Computed values

Crystal	Symmetry	System	Functional	Result	observed
tetragonal Hf3Ge2	#127	strained +6.75% in shear between [001] and [110]	DFT-HSE06	calculated band gap 0.00 eV	unstrained Hf3Ge2 (P4/mbm): band gap = 0 eV (metallic, no gap)
Au2AgSn4	R-3m	-	DFT-r2SCAN	bulk modulus 75 GPa	-
C5H3I2N	Fmm2	-	HSE06+D3	mean electron mass 0.88 electron masses	-
rhombohedral Mn4Ir2Co	#166	-	DFT-r2SCAN	energy of formation -0.05 eV per atom	-